First-principles data

crystal	symmetry	case	method	result	experiment
Al₃MgGeN₅	P2₁	(10-1) surface	r2SCAN	surface formation energy 2.16 J/m2	-
Cu2InAlSe3S	P1	(1-10) surface	r2SCAN	surface formation energy 0.46 J/m2	-
TlScZr2Se6	R-3	-	r2SCAN+rVV10	net magnetic moment μ 0.00 μB per atom	-
TlAuTi	F-43m	-	HSE06	calculated VBM–CBM gap 0.57 eV	-
Zn₃MgO₄	P6₃mc	shells: O 2p Zn 3d	PBEsol-1/2 on O 2p and Zn 3d	bandgap calculated with PBEsol-1/2 applied to the O-2p and Zn-3d orbitals 4.06 eV	Zn3MgO4 (alloy, P63mc): band gap = 3.83 eV (film, optical absorption)
RhAlSr₂O₆	Fm-3m	-	r2SCAN	resistivity × mean free path (ρλ) 29.8 10⁻¹⁶ Ω m²; ρ0λ along the optimal transport axis 29.8 10⁻¹⁶ Ω m²; ρλ along the worst axis 29.8 10⁻¹⁶ Ω m²; signed spin polarisation of the current (majority +, minority −) 0.00 %	-
Bi₃TlTe₂I₆	C2	(20-1) surface	r2SCAN+rVV10	surface formation energy 0.22 J/m2	-
BeB₂CN₄	Pmn2₁	temperature: 900	HSE06	κL along the highest-κL direction (BTE, HSE06, 900 K) 115.49 W/m·K; average isotopically pure lattice thermal conductivity at 900 K (BTE, HSE06) 111.82 W/m·K; 4ph share of the total scattering rate of heat-carrying phonons at 900 K (HSE06 phonon BTE) 8.5 %; phonon mean free path at 50% cumulative lattice thermal conductivity at 900 K (BTE, HSE06) 31.5 nm; a-axis lattice thermal conductivity at 900 K (BTE, HSE06) 92.53 W/m·K; HSE06 phonon thermal conductivity in the b direction at 900 K from Boltzmann transport theory 107.02 W/m·K	-
La3In2Ga3O12	Ia-3d	-	r2SCAN	G-modulus 65 GPa; modulus of elasticity in tension 171 GPa	-
Sc₁₀O₆Se₉	C2/m	temperature: 300	Boltzmann equation in the hybrid HSE06	average lattice thermal conductivity at room temperature from the Boltzmann transport equation (HSE06) 3.49 W/m·K; smallest principal value of the HSE06 BTE lattice thermal conductivity tensor at room temperature 2.97 W/m·K; max/min LTC anisotropy at room temperature (DFT-HSE06 + BTE) 1.33; avg. phonon linewidth/frequency (300 K, BTE, HSE06) 2.46 %; proportion of lattice thermal conductivity due to interband phonon tunnelling at room temperature (Boltzmann transport, HSE06) 11.89 %	-
AlB2-type yttrium diboride	P6/mmm	-	r2SCAN	G-modulus 158 GPa; modulus of elasticity in tension 360 GPa	-
Au₄Nb	I4/m	-	r2SCAN	ΔHf -0.04 eV atom⁻¹	-
Sc₃B₃N	P-3m1	-	r2SCAN	ΔHf -1.19 eV atom⁻¹	-
Sr2AuScO4	Imma	-	r2SCAN	cell volume per atom 16.7 Å^3/atom	-
InMg₃Ca₂	R-3m	-	r2SCAN with the coupling to phonons	Sommerfeld constant from r2SCAN with any spin-orbit coupling correction included 11.06 mJ/(mol K²)	-
NbTi₃C₂N₂	P4/mmm	spin-orbit: if heavy	r2SCAN	logarithmically averaged phonon energy ħω_log 32.1 meV; defect-free London length λL calculated with r2SCAN, including the spin-orbit correction if any 40 nm; ξ_clean (r²SCAN, incl. spin-orbit coupling correction, if any) 66 nm; relative spread of the superconducting gap over the Fermi surface (r2SCAN, with any SOC correction) 46 %; λep⟨(ħω)²⟩ in r²SCAN, including any correction for spin–orbit coupling 1247 meV²	-